Comparing methods with experiment: direct gap

### rock-salt SrS (Fm-3m)
| source | value | notes |
|---|---|---|
| expt. | 4.83 eV | smallest direct gap, NaCl structure, 2 K, at X |
| hybrid DFT (HSE06) | 3.98 eV | calculated |
| DFT (PBEsol) | 2.77 eV | calculated |
| GW (G0W0@PBEsol) | 4.43 eV | calculated |

### defect chalcopyrite HgGa2Se4 (I-4)
| source | value | notes |
|---|---|---|
| expt. | 1.95 eV | smallest direct gap, thiogallate, 300 K, optical |
| DFT (r2SCAN) | 1.38 eV | calculated |
| GW (G0W0@r²SCAN) | 2.13 eV | calculated |
| hybrid DFT (HSE06) | 1.89 eV | calculated |

### ZnV2O6 (C2/m)
| source | value | notes |
|---|---|---|
| expt. | 2.6 eV | smallest direct gap, powder, diffuse reflectance |
| hybrid DFT (HSE06) | 4.15 eV | calculated |
| HSEsol | 4.14 eV | calculated |

### orthorhombic Sb2S3
| source | value | notes |
|---|---|---|
| expt. | 1.72 eV | smallest direct gap, single crystal, optical absorption |
| hybrid DFT (HSE06) | 2.04 eV | calculated |
| DFT (PBE) | 1.36 eV | calculated |
| GW (G0W0@r²SCAN) | 1.73 eV | calculated |

### Ag2GeS3 (Cmc21)
| source | value | notes |
|---|---|---|
| expt. | 2.13 eV | smallest direct gap, powder, UV-vis diffuse reflectance |
| DFT-LDA | 0.57 eV | calculated |
| DFT (r2SCAN) | 1.13 eV | calculated |
| DFT (PBE) | 0.57 eV | calculated |

### Mn2Ga2S5 (P-3m1)
| source | value | notes |
|---|---|---|
| expt. | 1.92 eV | smallest direct gap, powder, diffuse reflectance |
| DFT (r2SCAN) | 1.00 eV | calculated |
| DFT (PBE) | 0.41 eV | calculated |
| GW (G0W0@r²SCAN) | 1.84 eV | calculated |

### γ-TaON
| source | value | notes |
|---|---|---|
| expt. | 2.59 eV | smallest direct gap, powder, optical |
| DFT (PBE) | 2.48 eV | calculated |
| DFT-LDA | 2.34 eV | calculated |
| DFT (PBEsol) | 2.41 eV | calculated |

### tetragonal perovskite BaTiO3
| source | value | notes |
|---|---|---|
| expt. | 3.05 eV | smallest direct gap, 298 K, optical absorption |
| expt. | 3.13 eV | smallest direct gap, tetragonal, single crystal, 298 K, from k^2 extrapolation, optical absorption edge |
| hybrid DFT (HSE06) | 3.74 eV | calculated |
| PBE0 | 4.47 eV | calculated |
| GW (G0W0@LDA) | 3.81 eV | calculated |

### diamond (C)
| source | value | notes |
|---|---|---|
| expt. | 7.3 eV | smallest direct gap, ultraviolet reflectance with Kramers-Kronig analysis |
| expt. | 7.4 eV | smallest direct gap, diamond, 298 K |
| expt. | 7.12 eV | smallest direct gap, diamond, onset of direct absorption, natural diamond, optical absorption |
| DFT-LDA | 5.62 eV | calculated |
| GW (G0W0@HSE06) | 7.82 eV | calculated |
| DFT (PBEsol) | 5.57 eV | calculated |

### NiGa2S4 (P-3m1)
| source | value | notes |
|---|---|---|
| expt. | 1.71 eV | smallest direct gap, 0 K, direct absorption edge against temperature |
| DFT (PBE) | 0.75 eV | calculated |
| hybrid DFT (HSE06) | 2.09 eV | calculated |
| DFT (r2SCAN) | 1.26 eV | calculated |

### FeSi4P4 (P1)
| source | value | notes |
|---|---|---|
| expt. | 1.29 eV | smallest direct gap, powder, diffuse reflectance |
| DFT (PBE) | 1.25 eV | calculated |
| hybrid DFT (HSE06) | 2.10 eV | calculated |
| DFT (r2SCAN) | 1.50 eV | calculated |

### hexagonal MoTe2
| source | value | notes |
|---|---|---|
| expt. | 1.06 eV | smallest direct gap, spectroscopic ellipsometry |
| GW (G0W0@LDA) | 1.25 eV | calculated |
| hybrid DFT (HSE06) | 1.41 eV | calculated |
| DFT-LDA | 1.01 eV | calculated |